DFT results

* Ba2SiS4 (Ama2), Ge substituting for Si, 1 in 4: HSE12 calculated widest band gap in the vicinity of the Fermi level 4.292 eV, calculated E_LUMO − E_HOMO 4.292 eV
* Ag2MgSiSSe3 (No. 8), Hg_{Ag}, 1 in 8: HSE06 calculated widest band gap in the vicinity of the Fermi level 1.022 eV, calculated E_LUMO − E_HOMO 0.000 eV
* AlGa5P3Sb3 (No. 25): N12 calculated widest band gap in the vicinity of the Fermi level 0.428 eV, calculated E_LUMO − E_HOMO 0.428 eV
* SnAg2GeBr6 (No. 146), I_{Br} (site 1 of 2), 1 in 18: GW (G0W0@PBE) calculated widest band gap in the vicinity of the Fermi level 3.592 eV, calculated E_LUMO − E_HOMO 3.592 eV
* Cd6ZnS7 (I-4m2), neutral Zn-on-Cd antisite (site 1 of 3), 28-atom cell: r²SCAN calculated widest band gap in the vicinity of the Fermi level 1.621 eV, calculated E_LUMO − E_HOMO 1.621 eV
* nickel diselenite (No. 15): HISS calculated widest band gap in the vicinity of the Fermi level 5.549 eV, calculated E_LUMO − E_HOMO 5.549 eV, largest on-site spin moment 1.798 Bohr magnetons
* RbSbS2 (P-1), neutral Rb vacancy (site 1 of 2), 32-atom cell: MN15 (remark: doubtful) calculated widest band gap in the vicinity of the Fermi level 2.271 eV
* Al2B5N7 (R3m), Zn substituting for B (site 2 of 5), with 20% zinc: HSE06 (remark: doubtful: the moment doesn't fit the electron count, so bands are partly filled on this k-mesh) calculated widest band gap in the vicinity of the Fermi level 1.984 eV, calculated E_LUMO − E_HOMO 0.000 eV, M_tot per cell 0.611 Bohr magnetons, largest on-site spin moment 0.424 Bohr magnetons
* Lu3YLa2O9 (No. 156): HSE06 calculated widest band gap in the vicinity of the Fermi level 5.498 eV, calculated E_LUMO − E_HOMO 5.498 eV
* α-bismuth(III) telluride, S_{Te} (3-fold site), 1 in 21: DD-r2SCANH calculated widest band gap in the vicinity of the Fermi level 0.939 eV, calculated E_LUMO − E_HOMO 0.939 eV [observed: undoped Bi2Te3 (R-3m): band gap = 0.13 eV (298 K)]
* Al4In2As3Sb3 (No. 156): r2SCANh calculated widest band gap in the vicinity of the Fermi level 0.653 eV, calculated E_LUMO − E_HOMO 0.653 eV
* Hg4ZnSeTe4 (I-4), Ga substituting for Hg, 1 in 12: HSE06 calculated widest band gap in the vicinity of the Fermi level 0.225 eV, calculated E_LUMO − E_HOMO 0.000 eV
* AlGa2PSb2 (No. 119), Se_{Sb}, 1 in 10: AM05 calculated widest band gap in the vicinity of the Fermi level 0.527 eV, calculated E_LUMO − E_HOMO 0.000 eV
* HAlSO5 (No. 15), H_{i}^{0}, 32-atom cell: MGGAC (remark: doubtful: the cell's symmetry or starting geometry may have kept it from a lower structure) calculated widest band gap in the vicinity of the Fermi level 6.782 eV, calculated E_LUMO − E_HOMO 0.000 eV
* calcium titanium oxide (No. 74): HSE06 calculated widest band gap in the vicinity of the Fermi level 3.737 eV, calculated E_LUMO − E_HOMO 3.737 eV [observed: CaTiO3 (orthorhombic perovskite, Pnma): band gap = 3.5 eV]
* Sr2MnZnO2S2 (Cm), Ga substituting for Zn, 1 in 4: HSE06 (remark: doubtful) calculated widest band gap in the vicinity of the Fermi level 1.674 eV, M_tot per cell 0.500 Bohr magnetons, largest on-site spin moment 4.392 Bohr magnetons